Calculated properties

DFT (r2SCAN) run on Ca3ScAl8 (P-4m2) finished: density = 2.60 g/cm³, energy above competing phases = 23 meV/atom, cohesive energy = 3.63 eV/atom, states at Fermi level = 0.43 per eV per atom
hybrid DFT (HSE06) run on AlSiO3(OH) phase Egg finished: calculated band gap = 8.09 eV
DFT (r2SCAN) run on K2SrBe2F8 (R-3m) finished: density = 3.28 g/cm³, energy above competing phases = 0 meV/atom, cohesive energy = 5.00 eV/atom
r²SCAN+DMFT at 600 K run on ilmenite CoTiO3 finished: magnetic ions' share of the states at the poorer edge of the gap by DMFT, taken as 0 if there is no gap or a wide band sets it = 19 %
r²SCAN+rVV10 run on CdGa4Sb4Se (R3m) finished: density = 5.59 g/cm³, energy above competing phases = 7 meV/atom, cohesive energy = 3.04 eV/atom
DFT (r2SCAN) run on MoMnAs2 (P21/m) finished: largest atomic moment = 3.73 μB, magnetisation = 0.00 T, size of the spin polarisation at Fermi level = 0.00 %, lead of parallel spins over the best other order = -86 meV per magnetic atom
DFT (r2SCAN) run on ScIn (P4/mmm) (remark: the magnetic order is undecided) finished: net magnetic moment = 0.00 μB per atom
HSE06 with spin-orbit coupling run on CuMg2InSe4 (I-42m) finished: band gap with spin-orbit coupling in HSE06 = 1.82 eV, split-off energy of the valence edge in HSE06 = 0.225 eV, spin splitting at the valence edge in HSE06 = 0.000 meV, linear coefficient of the valence edge's spin splitting in HSE06 = 0.09 eV Å, share of Rashba's pattern in the valence edge's spins in HSE06 = 0.00 %, spin splitting at the conduction edge in HSE06 = 0.000 meV
PBEsol+DMFT at 600 K with a fixed double counting run on Ca3Mo2O7 (Cc), double counting: fixed, bands: pbesol, kelvin: 600 finished: magnetic ions' share of the states at the poorer edge of the gap by DMFT, taken as 0 if there is no gap or a wide band sets it = 0.00 %
DFT (r2SCAN) run on CaPtO3 (Cmcm), (001) surface finished: surface energy = 1.74 J/m²
r²SCAN+rVV10 run on Ra5Sb2O2 (P4/mmm) finished: net magnetic moment = 0.00 μB per atom
DFT (r2SCAN) run on ScNi3Si2 (C2/m) finished: formation energy = -0.76 eV per atom
r²SCAN+rVV10 run on ZrP2Se6 (R3) finished: bulk modulus = 18 GPa
hybrid DFT (HSE06) run on ilmenite-type NaNbO3 finished: calculated least direct gap = 5.66 eV [observed: NaNbO3 (Pbcm): smallest direct gap 4.45 eV (295 K, spectroscopic ellipsometry)]
DFT (r2SCAN) run on Chevrel-phase YMo6S8 (R-3) finished: formation energy = -1.06 eV per atom
HSE06+D3 run on FeWO4Cl (P4/nmm) finished: calculated band gap = 3.74 eV
DFT (r2SCAN) run on Mn2Pd3 (I4/mmm) finished: net magnetic moment = 0.00 μB per atom
PBEsol+DMFT at 600 K run on V4O9 (Pnma) finished: magnetic ions' share of the states at the poorer edge of the gap by DMFT, taken as 0 if there is no gap or a wide band sets it = 0.00 %
DFT (r2SCAN) run on BaV2O6(011) (C222) (remark: may be polar) finished: surface energy = 0.58 J/m²
DFT (r2SCAN) run on NaAgF4(100) (I4/mcm) finished: ionization potential = 9.05 eV
DFT (r2SCAN) run on SC16 GaAs (Pa-3) finished: calculated band gap = 0.00 eV [observed: GaAs (F-43m): band gap 1.43 eV (bulk)]
G0W0 with spin-orbit coupling run on Sr3Hf2O7 (Ccce) finished: calculated band gap = 6.19 eV
DFT (r2SCAN) run on LiSiB (F-43m) finished: density = 2.28 g/cm³, cohesive energy = 3.91 eV/atom
diffusion Monte Carlo on cohesion (with LDA's fixed nodes) run on Sc2TeS2 (Immm) finished: cohesive energy by diffusion Monte Carlo = 5.11 eV per atom
hybrid DFT (HSE06) run on Sr2YTaO6 (I4/m) finished: calculated least direct gap = 5.51 eV, calculated band gap with spin-orbit coupling = 5.39 eV [observed: Sr2YTaO6 (P21/c): optical gap 4.7 eV (at room temperature, from the onset of optical absorption)]
DFT (r2SCAN) run on Cu4GaSn (Cmcm) finished: density = 8.61 g/cm³, energy above competing phases = 27 meV/atom, cohesive energy = 3.66 eV/atom, states at Fermi level = 0.29 per eV per atom
AFQMC on cohesion (against r²SCAN) run on LiMgN (Pnma) finished: correction by AFQMC to the cohesive energy = 0.01 eV per atom
DFT (r2SCAN) run on 4H-BaRuO3 (P63/mmc) finished: density = 6.96 g/cm³, energy above competing phases = -29 meV/atom, cohesive energy = 5.40 eV/atom, states at Fermi level = 0.33 per eV per atom
r²SCANh run on Cs7Ni4F15 (P21/c) finished: band gap by r2SCANh = 5.25 eV, excess of the least direct gap over the band gap by r2SCANh = 0.00 eV
r²SCAN+rVV10 run on Ag2I3Cl(010) (P-1) finished: surface energy = 0.19 J/m²
hybrid DFT (HSE06) run on zabuyelite (Li2CO3) (C2/c) finished: calculated least direct gap = 7.33 eV [observed: optical gap 7.5 eV (roughly, between 7.1 and 7.6 eV by the onset's assumed shape, at 295 K, by reflection electron energy loss spectroscopy)]
PBEsol+DMFT at 600 K with a fixed double counting run on D023 MnPd3 finished: magnetic ions' share of the states at the poorer edge of the gap by DMFT, taken as 0 if there is no gap or a wide band sets it = 0.00 %